Calculated properties

Compound  Symmetry  Case  Method  Remark  Theoretical electronic band gap [eV]  measured
TiWCo3Al3  #166  -  r²SCAN  -  0.00  -
LiGaGe  #186  -  GGA-PBEsol  -  0.00  -
HfZrN2  #59  ε_biax = +1% in the (001) plane  SCAN  -  0.00  -
rhombohedral potassium niobium oxide  -  ε_biax = +1.6% in the (0001) plane  HSE06@PBE  -  4.39  -
ilmenite-type zinc metagermanate  -  -  HSE06@PBE  -  3.85  -
HfZr2N3  #71  ε_biax = +2% in the (100) plane  GGA-PBEsol  -  0.00  -
β-trisilicon tetranitride  #176  -  PBE+D3(BJ)  -  4.34  Si3N4 (amorphous): band gap = 5.0 eV (stoichiometric)
Zr10AlSi6Sn  P-31m  -  AM05  -  0.00  -
WMoTe4  -  sheet  PBE0@PBE  -  2.33  -
Ba2NaReO6  Fm-3m  -  LDA  -  1.85  -
AsP  -  2D sheet, isotropic in-plane strain of +0.75%  GGA-PBEsol  -  0.70  -
cubic perovskite caesium magnesium fluoride  -  with the lattice vectors of RbMgF3  HSE06@PBE  -  9.36  -
LuSc3Ga2Al2O12  #146  uniaxial strain ε = +2.4% along [0001]  r²SCANh  -  5.71  -
ZrSn2S6  #12  -2.25% equibiaxial strain in (001), other strain components zero  r²SCAN+D3(BJ)  -  1.14  -
HfZrO4 (hafnium zirconate)  #59  -  GGA-PBE  -  4.20  -
InAl2P2As  Imm2  -  GGA-PBEsol  -  1.14  -
ZrTa4C5  #166  ε_biax = -3% in the (0001) plane  LDA (VWN)  -  0.00  -
SnGe2SiO8  P-1  +2% biaxial strain in the (001) plane  vdW-DF-C09  -  1.34  -
KLiTa2O6  #146  -  GGA-PBE  -  2.71  -
MoReP2Cl2  #187  pressurized to 3 GPa  PBE+D3(BJ)  -  0.00  -
demicheleite-(Cl) (BiSCl)  Pnma  -1.5% uniaxial strain along [010]  PBE+D3(BJ)  -  1.82  unstrained BiSCl (Pnma): band gap = 1.89 eV (experimental value quoted from Springer Materials)
alpha-cadmium indium selenide  -  under +4.5% shear between [110] and [001]  GLLB-SC  -  1.76  unstrained CdIn2Se4 (α, P-42m): band gap = 1.55 eV (indirect, photoconductivity)
Pd3PtAl3Ge  #146  ε_biax = +0.8% in the (0001) plane  GGA-PBEsol  -  0.00  -
Hg3SiO5  P4/nmm  -  RPBE  -  0.00  -
TiSn2S5Se  #156  -  GGA-PBE  -  0.30  -
HfSe2 (hafnium(IV) selenide)  -  2D sheet  PW91  -  0.64  -
CuO (copper(II) oxide)  #131  -  optB86b-vdW  -  0.00  -
HfGe4SiN8  #12  -  HSE06@PBE  -  2.24  -
Na2S (disodium sulfide)  #225  -  GW (G0W0@PBE)  -  4.50  -
Y2HgP2Br2  #160  -  LDA  -  0.00  -
Ge5Si3  P3m1  -  GGA-PBEsol  doubtful: the gap is so narrow that the bands may be crossed or inverted  0.09  -
Sn4Se5S3  Cm  -2% biaxial strain in the (010) plane  HSE06@PBE  -  1.03  -